Calculated properties

1. Fe₃Ge₂ (R-3m, rhombohedral): r2SCAN volume 14 Å3/atom
2. LiNbO2 (P63/mmc), (0001) surface: r2SCAN (remark: may be polar) surface energy per unit area 2.3 J m⁻²
3. CdPdSb (F-43m, cubic): r2SCAN volume 22 Å3/atom
4. GaZn₂CuTe₄ (I-42m, tetragonal): HSE06+D3 computed smallest valence-to-conduction band separation at the same k-point 1.91 eV, computed band gap with SOC 1.62 eV, D_calc 5.98 g/cm³, E_compound − E_competing phases 4 meV/atom
5. Fe2B2O5 (P-1): PBEsol+DMFT at 600 K fraction of states at the poorer edge of the gap from a single magnetic species in dynamical mean-field theory 60 %
6. Ga₄HgAs₄Se (R3m, rhombohedral): r2SCAN+rVV10 bulk elastic modulus 70 GPa
7. (110)-oriented chalcopyrite copper aluminum disulfide surface: r2SCAN surface energy per unit area 0.6 J m⁻²
8. Ba2ZnAs2 (Ibam): r2SCAN+rVV10 volume 30 Å3/atom [measured: volume = 30.14 Å³/atom (200 K, diffraction)]
9. InVTi₂ (P4/mmm, tetragonal): PBEsol D_calc 6.55 g/cm³, E_compound − E_competing phases -6 meV/atom, DOS(E_F) 0.95 per eV per atom
10. AlZrN2 (R-3m): r2SCAN bulk elastic modulus 257 GPa
11. Cd₂Hg₂TeSe₃ (C2, monoclinic): r2SCAN+rVV10 computed energy gap 0.2 eV
12. Sn₂Sr₆NF (Fm-3m, cubic): r2SCAN+rVV10 computed energy gap 0.2 eV
13. HgEu₃O (Pm-3m, cubic): r2SCAN G 27.7 GPa, elastic modulus (E) 70 GPa
14. Y2O2S (I4/mmm): r2SCAN computed energy gap 3.2 eV [measured: Y2O2S (P-3m1): band gap = 4.8 eV]
15. PtLaCa (P4/mmm, tetragonal): r2SCAN formation energy -0.9 eV/atom
16. h-iron(II,III) oxide (Cmcm, orthorhombic): PBEsol+DMFT at 600 K, paramagnetic (remark: probably too wide) computed energy gap of the paramagnetic state from dynamical mean-field theory 3.87 eV
17. Sn₂CuFe₂ (Pmma, orthorhombic): r2SCAN volume 16 Å3/atom
18. CoYGe₂ (Cmcm, orthorhombic): r2SCAN D_calc 6.95 g/cm³, E_compound − E_competing phases 2 meV/atom, E_coh 4.76 eV/atom, DOS(E_F) 0.43 per eV per atom
19. Ti2SnO6 (P42/mnm): r2SCAN volume 11 Å3/atom
20. Th₅Si₆ (Cmmm, orthorhombic): r2SCAN computed energy gap 0.0 eV
21. magnesium zirconate (MgZrO₃) (R3c, rhombohedral): the RPA on formation and cohesion (on r2SCAN's orbitals) (remark: from hcp Zr) ACFDT-RPA formation energy -3.39 eV/atom
22. copper(II) iodate (Cu(IO₃)₂) (P2₁/m, monoclinic): r2SCAN+rVV10 bulk elastic modulus 43 GPa
23. HfPt₂Si (Cmcm, orthorhombic), compare: mixture: BEEF-vdW DFT formation energy E_form (BEEF-vdW) -0.973 eV/atom, Bayesian error estimate for the energy of formation (BEEF-vdW) 0.156 eV/atom, spread of ΔE = E − E(competing-phase mixture) 32 meV/atom, ensemble probability of stability against decomposition into its competing phases 20 %
24. Ti₄YN₆ (C2, monoclinic), double counting: fixed, bands: pbesol, kelvin: 600: PBEsol+DMFT at 600 K with a fixed double counting, paramagnetic charge gap of the paramagnetic DMFT solution 0.0 eV, DMFT mass renormalization 1.11, Sommerfeld coefficient γ per formula unit from DMFT 5.9 mJ/(mol K²), largest persistent on-site moment along one axis in the paramagnetic DMFT solution 0.06 Bohr magnetons, maximum instantaneous local moment along a single axis (DMFT) 1.38 Bohr magnetons
25. Mn3Ir (P63/mmc), (10-13) surface: r2SCAN surface energy per unit area 2.0 J m⁻²
26. aluminum diboride (AlB₂) (P6/mmm, hexagonal): r2SCAN volume 8 Å3/atom
27. Si₂Se (Cmcm, orthorhombic): the RPA on formation and cohesion (on r2SCAN's orbitals) E_coh (RPA) 3.97 eV/atom, ACFDT-RPA formation energy -0.21 eV/atom
28. KLi2As (Pmmn), (011) surface: r2SCAN surface energy per unit area 0.4 J m⁻²
29. (10-10)-oriented In₂NbTi₃C₂ surface (P3m1, trigonal): r2SCAN surface energy per unit area 1.9 J m⁻²
30. Y4Al2O (I4/mmm): r2SCAN bulk elastic modulus 71 GPa
31. AlSiTe (R-3m): the Wannier-Mott model (on r2SCAN's masses and permittivity) (remark: by the Wannier-Mott model) computed binding energy of the exciton associated with the optical gap 0.03 eV
32. (110)-oriented Rh₃Ru₂FeSc₂B₂ surface (Pbam, orthorhombic): r2SCAN surface energy per unit area 2.5 J m⁻²